At the rev-vdW-DF2 level, Ni4CoSi10 (space group R-3m) shows a calculated band-gap energy of 0.0 eV.
At the HSE06@PBE level, B4N3As (space group P-6m2) shows a calculated band-gap energy of 0.4 eV.
At the hybrid DFT (HSE06) level, ordered PbHf0.5Ti0.5O3 (space group P4/mmm) shows a calculated band-gap energy of 3.6 eV.
At the B3LYP level, ordered CuIn0.5Ga0.5O2 (space group P-3m1) shows a calculated band-gap energy of 2.3 eV.
At the DFT-PBEsol level, Nb2TaCN2 (space group Immm) shows a calculated band-gap energy of 0.0 eV.
At the HSE06@PBE level, InGaO3 (space group R3c) (+1.6% biaxial strain in the (11-20) plane) shows a calculated band-gap energy of 3.1 eV. Experiment gives unstrained InGaO3 (β-Ga2O3 type, C2/m) a band gap of 3.3 eV (approximate).
According to LAK, ordered SrZr0.5Ti0.5O3 (space group Pmm2) has a calculated band-gap energy of 3.1 eV.
At the HSE06@PBE level, theta-Al2O3 (space group C2/m) (+1.6% biaxial strain in the (001) plane) shows a calculated band-gap energy of 6.3 eV. When unstrained Al2O3 (θ, C2/m) is measured, the band gap is 7.4 eV.
According to DFT (LDA), NbOI2 (space group C2) (-3% uniaxial strain along [001], other dimensions held) (remark: doubtful) has a calculated band-gap energy of 0.6 eV. In the lab, NbOI2 (C2) shows an optical gap of 1.74 eV (nanostructure, 100 nm, optical absorption).
According to DFT-PBE, TeSnO4 (space group Cmmm) has a calculated band-gap energy of 0.6 eV.
At the LDA (VWN) level, HfMoCN (space group P4/mmm) shows a calculated band-gap energy of 0.0 eV.
At the DFT (LDA) level, WMo2ReS8 (space group P-6m2) (+1.2% biaxial strain in the (0001) plane) shows a calculated band-gap energy of 0.0 eV.
According to PBEsol+D3(BJ), ordered In0.5Al0.5P0.5As0.5 (space group R3m) (under biaxial strain of +3% in the (0001) plane, other dimensions fixed) has a calculated band-gap energy of 0.7 eV.
According to HSE06@PBE, In4Te2SeS (space group P3m1) (-3% biaxial strain in the (0001) plane) has a calculated band-gap energy of 0.8 eV.
At the HSE03 level, TaScCl8 (space group P2) shows a calculated band-gap energy of 2.9 eV.
According to PBE0, Sc2YN3 (space group Immm) has a calculated band-gap energy of 1.7 eV.
At the SCAN level, ordered Sn0.25Ge0.25Si0.5O2 (space group C2) (biaxially strained by -2.4% in the (100) plane) shows a calculated band-gap energy of 3.8 eV.
According to DFT (r2SCAN), simple cubic tin (at 1 GPa) has a calculated band-gap energy of 0.0 eV. As measured, Sn (α) at ambient pressure has a band gap of 0.0 eV (0 K, direct).
At the PW91 level, YInAs4Al2N8 (space group Cm) shows a calculated band-gap energy of 0.0 eV.
According to vdW-DF-cx, SnZnO2 (space group P3m1) (remark: doubtful: the gap is so narrow that the bands may be crossed or inverted) has a calculated band-gap energy of 0.1 eV.
According to PBE+D3, low cristobalite (silica) (ε_[110] = -2%, uniaxial) has a calculated band-gap energy of 5.9 eV. Measurements on unstrained SiO2 (amorphous, fused silica) find a band gap of 9.0 eV (298 K).
At the GW (G₀W₀@PBE) level, GaAlAsSb (space group R3m) shows a calculated band-gap energy of 1.2 eV.
At the DFT (LDA) level, Ag6InSn (space group P4/mmm) (-1% uniaxial strain along [001]) shows a calculated band-gap energy of 0.0 eV.
According to HSE06@PBE, SnGe2SiO8 (space group Imm2) has a calculated band-gap energy of 3.7 eV.
According to DFT-PBEsol, AgNaClBr (space group R3m) has a calculated band-gap energy of 2.1 eV.
According to DFT (LDA), WHfO5 (space group Pm) (ε_[100] = +0.75%, uniaxial) has a calculated band-gap energy of 0.5 eV.
According to DFT (LDA), antifluorite magnesium germanide (space group Fm-3m) (remark: doubtful: the gap is so narrow that the bands may be crossed or inverted) has a calculated band-gap energy of 0.1 eV. In the lab, it shows a band gap of 0.57 eV (0 K, indirect).
According to HSE06@PBE, Rb2SeBr6 (space group Fm-3m) has a calculated band-gap energy of 2.4 eV.
According to HSE06@PBE, GeSiO4 (space group P-421m) (+1% biaxial strain in the (001) plane) has a calculated band-gap energy of 4.8 eV.
At the HSEsol level, an isolated sheet of InSbSeTe2 (biaxial strain ε∥ = -0.5%) shows a calculated band-gap energy of 1.1 eV.
According to HSE06@PBE, PbSi4C5 (space group P3m1) has a calculated band-gap energy of 0.9 eV.
According to DFT-PBEsol, ordered Ge0.125Si0.875 (space group R3m) (ε_[0001] = -1.5%, uniaxial) has a calculated band-gap energy of 0.3 eV.